{"formula": "Fr2NiFeO4", "sg": "P21/m", "xc": "r2SCAN+U", "calculated minimum direct band gap [eV]": 1.98}
{"formula": "monoclinic TmB18C3", "sg": "C2/c, no. 15", "xc": "r2SCAN meta-GGA", "remark": "4f moments left out", "net spin moment [μB/atom]": 0.00}
{"formula": "La2CuSiN4", "sg": "P-1", "xc": "r2SCAN meta-GGA", "formation energy [eV atom⁻¹]": -1.11}
{"formula": "Mn4Al2B4PoO12", "sg": "I-42m", "xc": "r2SCAN+U", "formation energy [eV atom⁻¹]": -2.48}
{"formula": "monoclinic copper germanium sulphide", "sg": "Cc, no. 9", "xc": "HSE06 hybrid DFT", "calculated bandgap [eV]": 1.20, "measured": "band gap = 1.59 eV (exciton photoluminescence)"}
{"formula": "rhombohedral NbFeNi2O6", "sg": "R3, no. 146", "xc": "r2SCAN+U", "density ρ [g/cm^3]": 5.75, "energy relative to the most stable decomposition products [meV/atom]": 39}
{"formula": "monoclinic Ni3(PO4)2 (nickel orthophosphate)", "sg": "P21/c, no. 14", "xc": "r2SCAN meta-GGA", "density ρ [g/cm^3]": 3.97, "energy relative to the most stable decomposition products [meV/atom]": 28, "cohesive energy [eV atom⁻¹]": 5.21}
{"formula": "Nd2Zr3N3", "sg": "P4/mmm", "xc": "r2SCAN meta-GGA", "density ρ [g/cm^3]": 6.92, "energy relative to the most stable decomposition products [meV/atom]": 317, "electronic density of states at the Fermi level N(EF) [per eV per atom]": 0.56}
{"formula": "trigonal PdMg2F6", "sg": "P-31m, no. 162", "xc": "HSE06 hybrid DFT", "calculated minimum direct band gap [eV]": 4.51}
{"formula": "monoclinic Ti3LaO6", "sg": "C2/m, no. 12", "xc": "r2SCAN+U", "maximum on-site magnetic moment [Bohr magnetons]": 0.64, "magnetic polarization J [T]": 0.00, "E(lowest non-FM order) − E(FM) [meV per magnetic atom]": -16}
{"formula": "tetragonal Cr3ScAs3", "sg": "P4/nmm, no. 129", "xc": "r2SCAN+rVV10", "density ρ [g/cm^3]": 5.59, "energy relative to the most stable decomposition products [meV/atom]": 241, "cohesive energy [eV atom⁻¹]": 3.97, "electronic density of states at the Fermi level N(EF) [per eV per atom]": 0.52}
{"formula": "YFeRhGe2", "sg": "P4/nmm", "xc": "r2SCAN meta-GGA", "density ρ [g/cm^3]": 7.60, "energy relative to the most stable decomposition products [meV/atom]": 18, "cohesive energy [eV atom⁻¹]": 5.10, "electronic density of states at the Fermi level N(EF) [per eV per atom]": 0.42}